Q: What does r2SCAN meta-GGA give for AuCV3 (Pm-3m, No. 221)?
A: The colour parameter L* is 79, the CIE 1976 a* coordinate is 1, the b* value is 3 and the metric chroma C*ab is 3.

Task: estimate the r2SCAN meta-GGA result for InNi2Y5 (I4/mcm, No. 140).
Answer: average Bader charge of Y 1.32 e, average Bader charge of Ni -2.05 e and average Bader charge of In -2.43 e

Q: What does r2SCAN meta-GGA give for FeGa3Sc3Sn2 (P-62m, No. 189)?
A: The net magnetic moment μ is 0.00 μ_B/atom.

Task: estimate the r2SCAN meta-GGA result for As4SY5 (Immm, No. 71).
Answer: interband part of Im ε(ω) at a photon energy of 0.5 eV 2.3, interband part of Im ε(ω) at a photon energy of 0.75 eV 0.65, interband part of Im ε(ω) at a photon energy of 1 eV 0.36, interband part of Im ε(ω) at a photon energy of 1.25 eV 0.32, interband part of Im ε(ω) at a photon energy of 1.5 eV 1.2 and interband part of Im ε(ω) at a photon energy of 2 eV 5.8

Q: What does r2SCAN meta-GGA give for EuAl2CmO6 (Imm2, No. 44)?
A: The minimum aluminum–oxygen bond distance d_min is 1.89 angstrom, the minimum Cm–O interatomic distance is 2.34 angstrom and the minimum europium–oxygen bond distance d_min is 2.34 angstrom.

Q: What does r2SCAN+rVV10 give for As4SnTe7 (P-3m1, No. 164)?
A: The E_hull is 27 meV per atom, the cohesive energy (E_coh) is 2.80 eV atom⁻¹, the theoretical density is 6.34 g cm⁻³ and the spin-orbit-corrected formation energy per atom is -0.023 eV atom⁻¹.

Task: estimate the r2SCAN meta-GGA result for CsH4KZn (Cmcm, No. 63).
Answer: V/N 20.8 Å3/atom

Task: estimate the r2SCAN meta-GGA result for AtCs2O6Rb3 (C2/m, No. 12).
Answer: occupation n_5p per Cs atom 5.9, band center ε_5p − E_VBM of occupied Cs states -7.68 eV, occupation n_4p per Rb atom 6.0, band center ε_4p − E_VBM of occupied Rb states -9.77 eV, occupation n_6p per At atom 1.6 and band center ε_6p − E_VBM of occupied At states -4.60 eV

Q: What does r2SCAN+rVV10 shifted to the HSE06 gap give for NH4CdCl3-type I3PbRb?
A: The long-wavelength refractive index is 2.21, the optical permittivity ε_opt is 4.90, the refractive index at 589 nm is 2.36, the zero-frequency electronic birefringence Δn(0) is 0.067, the birefringence at 589 nm is 0.085 and the V-number is 11.
Experiment gives I3PbRb (Pnma) an electronic permittivity of 4.82 (film, refractive index from interference).

Task: estimate the r2SCAN meta-GGA result for CaCu2SiZn (Imm2, No. 44).
Answer: average Bader charge of Ca 1.41 e, average Bader charge of Cu -0.43 e, average Bader charge of Zn -0.06 e and average Bader charge of Si -0.49 e

Q: What does r2SCAN meta-GGA give for Cr3FeTa2 (R-3m, No. 166)?
A: The relative change in magnetic moment per unit volumetric strain, (dM/M)/(dV/V) is 1.86 and the B is 233 GPa.

Q: What does r2SCAN meta-GGA give for Fe3RuZr2 (P6_3/mmc, No. 194)?
A: The abs. cross section per particle volume (small sphere in water, 400–700 nm) is 11 μm²/μm³ and the abs. cross section per particle volume (small sphere in water, 700–1350 nm) is 3.6 μm²/μm³.

Q: What does r2SCAN meta-GGA give for F4HgRa (C2/c, No. 15)?
A: The average Bader charge of Ra is 1.77 e, the average Bader charge of Hg is 1.31 e and the average Bader charge of F is -0.77 e.

Q: What does r2SCAN meta-GGA give for K3Na(SO4)2 (P-3m1)?
A: The B/G is 1.63, the compressional wave velocity is 5.05 km s⁻¹, the vt is 2.93 km s⁻¹, the mean sound velocity vm is 3.25 km s⁻¹, the Debye temperature is 398 K and the minimum lattice contribution to the thermal conductivity is 1.0 W/(m·K).

Task: estimate the r2SCAN meta-GGA result for AlIrTi (P6_3/mmc, No. 194).
Answer: colour parameter L* 81, CIE 1976 a* coordinate 2, b* value 2 and metric chroma C*ab 3

Q: What does r2SCAN meta-GGA give for Zr6MnP2 (P-62m)?
A: The ωp is 1.96 eV, the rms band velocity at the Fermi level is 2.26 ×10⁵ m/s, the ρ·λ is 30.8 ×10⁻¹⁶ Ω m², the minimum plasma energy ħω_p is 1.60 eV, the Drude plasma energy (maximum over directions) is 2.53 eV and the ρλ along the most favorable axis is 18.7 ×10⁻¹⁶ Ω m².